DFT (PBE) run on NaCl-type indium antimonide finished: D(E) averaged from about 0.2 eV below to about 0.2 eV above E_F = 0.673 states/eV per atom, polycrystalline shear modulus in the Voigt-Reuss-Hill approximation = 13.66 GPa, VRH-averaged elastic modulus E = 37.38 GPa, elastic stiffness coefficient c11 = 102.4 GPa, elastic stiffness coefficient c12 = 19.62 GPa, elastic stiffness coefficient c44 = 5.02 GPa; vs experiment: InSb (zincblende, F-43m): shear modulus 24.2 GPa (isotropic polycrystal average), Young's modulus 61.9 GPa (isotropic polycrystal average)
revPBE run on β-manganese dioxide [#136], ε_[001] = +2%, uniaxial finished: D(E) averaged from about 0.2 eV below to about 0.2 eV above E_F = 0.138 states/eV per atom, largest local spin magnetic moment μ_spin = 2.513 μ_B; vs experiment: unstrained MnO2 (P42/mnm): ordered moment 2.34 μB (for Mn)
PW91 run on IrPd [#166] finished: D(E) averaged from about 0.2 eV below to about 0.2 eV above E_F = 1.208 states/eV per atom, mean magnitude of the group velocity on the Fermi surface = 4.117 10⁵ m/s
WC run on VCoLa2S6 [#123] finished: D(E) averaged from about 0.2 eV below to about 0.2 eV above E_F = 0.666 states/eV per atom, spin polarization around the Fermi energy = 76.52 %, largest local spin magnetic moment μ_spin = 1.133 μ_B